Calculated properties

- YBi2O4Cl in P4/mmm, +2.25% uniaxial strain along [001], other dimensions held: GGA-PBE theoretical electronic band gap 1.55 eV [experiment: unstrained YBi2O4Cl (P4/mmm): band gap = 2.5 eV (powder, diffuse reflectance)]